How well do first-principles methods describe BaSi2O4(OH)2·2H2O (P21/c)?

Volume
- experiment: 10.32 Å³/atom (diffraction)
- calculated, DFT (r2SCAN): 10.29 Å³/atom

Density
- experiment: 3.14 g/cm³ (krauskopfite, single crystal, measured specific gravity)
- experiment: 3.06 g/cm³ (krauskopfite, single crystal, calculated from X-ray cell)
- experiment: 3.1 g/cm³ (krauskopfite, calculated from X-ray cell)
- calculated, DFT (r2SCAN): 3.11 g/cm³